Simulation summary

## Au1 In2 Pd1(10-10) surface (P-3m1), thickness t = 3.6 Å
r2SCAN+SOC results
remark: doubtful
work function φ: 4.12 eV

## Nb (niobium) (Cccm), (001) facet, thickness t = 21.6 Å
HSE12s+SOC results
work function φ: 4.65 eV
measured: Nb (bcc, Im-3m): work function 4.02 eV (single crystal, (001) face)

## Al1 Cu5 Pt6(010) surface (Cmmm), thickness t = 17.6 Å
DFT-r2SCAN results
work function φ: 5.11 eV

## 1T-titanium ditelluride, nanosheet, layer number N = 1
DFT-PBEsol results
work function φ: 4.92 eV
measured: TiTe2 (1T-CdI2 type, P-3m1): work function 5.5 eV ((001) face, very-low-energy electron diffraction)

## Al3 V5(100) surface (I-4m2), thickness t = 5.5 Å
DFT-PBEsol results
work function φ: 4.62 eV

## YbNi2B2C (ytterbium nickel borocarbide) (I4/mmm), (100) facet, thickness t = 6.9 Å
DFT-HSE06 results
work function φ: 3.84 eV

## WPd8 (I4/mmm), (110) surface, 11.6 Å film
DFT-PBEsol results
work function φ: 4.92 eV

## IrCo2Al (P4/mmm), (110) surface, 5.5 Å film
DFT-PBEsol results
work function φ: 4.95 eV

## Ag1 Au1 Sc1(110) surface (P4/mmm), thickness t = 7.4 Å
r2SCAN+SOC results
work function φ: 4.12 eV

## K2 O4 Pt1 Rb1(100) surface (I-4m2), thickness t = 15.8 Å
DFT-PBEsol results
work function φ: 4.53 eV

## Pd5 Se2 Sn1, point defect Ni(Pd) (10-fold site) in a sheet, 1 in every 20 substituted
HISS results
remark: doubtful
work function φ: 5.46 eV

## Al3 Ni5(100) surface (Pbam), thickness t = 7.4 Å
DFT-PBEsol results
work function φ: 4.50 eV

## Al1 Ba1 Sn1 Zn2(100) surface (I4mm), thickness t = 4.6 Å
DFT-r2SCAN results
work function φ: 3.44 eV

## L12 NbRh3(111) surface, thickness t = 11.1 Å
HSE12+SOC results
work function φ: 4.86 eV

## Ga1 Pt1 Sc1(010) surface (Pnma), thickness t = 4.3 Å
HISS+SOC results
work function φ: 4.27 eV

## Ti3Al (trititanium aluminide) (I4/mmm), (100) facet, thickness t = 3.9 Å
DFT-r2SCAN results
work function φ: 3.61 eV

## C1 Cr1 Ga1 Ta1(11-20) surface (P-3m1), thickness t = 7.5 Å
DFT-PBEsol results
work function φ: 4.00 eV

## Al1 Cu1 Ir1 Ti1(110) surface (F-43m), thickness t = 4.3 Å
vdW-DF-cx results
work function φ: 4.02 eV

## InBi (indium bismuthide) (P4/nmm), (101) facet, thickness t = 10.4 Å
DFT-PBEsol results
work function φ: 4.00 eV

## Ge1 S4 Sc5(001) surface (I4/m), thickness t = 10.4 Å
r2SCAN+D3(BJ)-ATM results
work function φ: 3.07 eV

## PuSb (Fm-3m), (110) surface, 10.9 Å film
PBEsol+SOC results
work function φ: 3.61 eV

## B3 V1(11-20) surface (R-3m), thickness t = 4.4 Å
HSEsol results
work function φ: 4.90 eV

## S8 Ta5, point defect Mo(Ta) (site 1 of 3) in a sheet, 1 in every 10 substituted
vdW-DF2 results
work function φ: 6.11 eV

## Co2 Cu1 Pt2(010) surface (Imm2), thickness t = 5.4 Å
DFT-r2SCAN results
work function φ: 4.96 eV